Simulation summary

Task: estimate the TPSS result for cubic Ti4CN3 (Pm-3m).
Answer: calculated band-gap energy 0.00 eV

Q: What does PBEsol give for spinel Cr2FeO4 (-2% biaxial strain in the (001) plane)?
A: The calculated band-gap energy is 0.00 eV.
Measurements on unstrained Cr2FeO4 (Fddd) find a band gap of 2.5 eV (single crystal, 10 K, optical conductivity onset from reflectivity).

Task: estimate the vdW-DF-C09 result for rhombohedral Nb2LiNaO6 (R3) (at 4 GPa).
Answer: calculated band-gap energy 3.01 eV

Q: What does PBE0@PBE give for rhombohedral Al3GaO6 (R-3) (+1% biaxial strain in the (0001) plane)?
A: The calculated band-gap energy is 6.77 eV.
In the lab, Al3GaO6 (alloy, R-3c) shows a band gap of 7.88 eV (film, XPS energy-loss onset).

Task: estimate the HSE06@PBE result for a sheet of Hf4Se3S5 (+2.4% biaxial strain in its plane).
Answer: calculated band-gap energy 1.86 eV

Q: What does PBEsol give for trigonal MgGeN2 (P3m1)?
A: The calculated band-gap energy is 0.20 eV.
As measured, MgGeN2 (Pna21) has a band gap of 4.28 eV (film, optical transmittance).

Task: estimate the PBEsol result for monoclinic V2La2O9 (C2/m) (remark: doubtful: the gap is so narrow that the bands may be crossed or inverted).
Answer: calculated band-gap energy 0.02 eV

Q: What does PBE give for cubic Ti2SrBaO6 (Fm-3m) (+3% biaxial strain in the (111) plane)?
A: The calculated band-gap energy is 1.51 eV.
In experiments on Ba0.5Sr0.5TiO3 (alloy, Pm-3m), the optical gap is 3.05 eV (film, spin-coated at 5500 rpm on Si(100), annealed 850 C, reflectance Tauc plot).

Q: What does HSE06@PBE give for GaAl2As2Sb (Imm2)?
A: The calculated band-gap energy is 1.70 eV.

Task: estimate the HSE06@PBE result for PbGe3S4 (Pm) (on the lattice of PbGe3Se4).
Answer: calculated band-gap energy 1.91 eV

Task: estimate the GLLB-SC result for monoclinic AlGa3O6 (Cm) (at 8 GPa).
Answer: calculated band-gap energy 5.29 eV
Experimentally, Al0.5Ga1.5O3 (alloy, monoclinic beta, C2/m) has a band gap of 5.15 eV (film, XPS energy loss onset).

Q: What does PBE+D3(BJ) give for γ-Ge3N4 (Fd-3m)?
A: The calculated band-gap energy is 1.93 eV.

Q: What does PBE+SOC give for trigonal TaSiC2 (P3m1)?
A: The calculated band-gap energy is 0.00 eV.

Task: estimate the PBEsol result for hexagonal PbLi2Si (P63/mmc) (at 2 GPa).
Answer: calculated band-gap energy 0.00 eV

Task: estimate the r2SCAN result for orthorhombic In2CuAgNi2 (Amm2).
Answer: calculated band-gap energy 0.00 eV

Q: What does LDA give for tetragonal In6ZrBa (P4/mmm) (+1% uniaxial strain along [001])?
A: The calculated band-gap energy is 0.00 eV.

Task: estimate the LDA result for NaCl-type CeC (on the lattice of CeN).
Answer: calculated band-gap energy 0.00 eV

Q: What does LDA give for trigonal Mo8Se3Te (P3m1)?
A: The calculated band-gap energy is 0.00 eV.

Q: What does HSE06@PBE give for cubic CsPbBr3 (Pm-3m) (+3.6% shear strain between [001] and [110])?
A: The calculated band-gap energy is 1.92 eV.

Task: estimate the HSE06 result for Na2YAuCl6 (Fm-3m).
Answer: calculated band-gap energy 3.20 eV

Task: estimate the WC result for rhombohedral Cu2F3 (R-3c).
Answer: calculated band-gap energy 0.00 eV

Q: What does revTPSS give for monoclinic GaAl3Cd2S8 (C2) (+4.5% biaxial strain in the (010) plane)?
A: The calculated band-gap energy is 2.39 eV.

Q: What does HSE06@PBE give for W2SSe3 (P-3m1)?
A: The calculated band-gap energy is 1.02 eV.

Task: estimate the PBE result for cubic WTaC2 (Fd-3m).
Answer: calculated band-gap energy 0.00 eV

Q: What does LDA give for cubic SnTiBa2O6 (Fm-3m) (at 3 GPa)?
A: The calculated band-gap energy is 3.19 eV.

Task: estimate the GW (G0W0 from PBE) result for trigonal In3P2As (P3m1) (-0.75% biaxial strain in the (0001) plane).
Answer: calculated band-gap energy 0.86 eV

Task: estimate the HSE06@PBE result for tetragonal AlGa2PAs2 (I-4m2) (+3% biaxial strain in the (001) plane).
Answer: calculated band-gap energy 1.34 eV

Q: What does MS2 give for a 2D sheet of Ta2SiSe2?
A: The calculated band-gap energy is 0.00 eV.

Task: estimate the rev-vdW-DF2 result for trigonal Ti4STe7 (P3m1).
Answer: calculated band-gap energy 0.00 eV

Q: What does HSE06@PBE give for In2GaAl2As5 (Cm)?
A: The calculated band-gap energy is 1.30 eV.

Q: What does mBJ give for trigonal HgMg2PAs (P3m1)?
A: The calculated band-gap energy is 0.36 eV.

Q: What does LAK give for trigonal Mo2Zr4BN (P-3m1)?
A: The calculated band-gap energy is 0.00 eV.